DFT results

Pt₃Si (C2/m, monoclinic), -3% biaxial strain in the (100) plane
functional: r2SCAN+D3(BJ)-ATM
volume: 14.5 Å³ per atom

MgNi₄Sb₂ (R-3m, rhombohedral)
functional: PBEsol
volume: 15.8 Å³ per atom

Mg3Cd3Se5Te (P3m1)
functional: r2SCAN
volume: 28.5 Å³ per atom

C2H4S2 (Pna21), at 4.5 GPa
functional: vdW-DF
volume: 11.7 Å³ per atom

W₃Ta₇ (C2/m, monoclinic)
functional: r2SCAN
volume: 17.3 Å³ per atom

Pb3CdS2Se2 (R3m)
functional: vdW-DF-cx
volume: 26.1 Å³ per atom

CrB-type VB, -1.5% uniaxial strain along [010]
functional: mBEEF
volume: 8.8 Å³ per atom
experimental value: unstrained VB (Cmcm): volume = 9.16 Å³/atom (295 K, diffraction)

ordered Cd₀.₂Hg₀.₈Se (I-4, tetragonal)
functional: HSE06
volume: 29.4 Å³ per atom

BaMnZnF₆ (P312, trigonal)
functional: HSE06
volume: 16.3 Å³ per atom

V2Pd3 (I4/mmm), -1.5% uniaxial strain along [110]
functional: r2SCAN
volume: 14.1 Å³ per atom

HfTi2Cr2N5 (R-3m)
functional: r2SCAN
remark: not the ground state
volume: 9.7 Å³ per atom

In2Ge (Fm-3m)
functional: PET-OMat-S (machine-learned potential)
volume: 27.1 Å³ per atom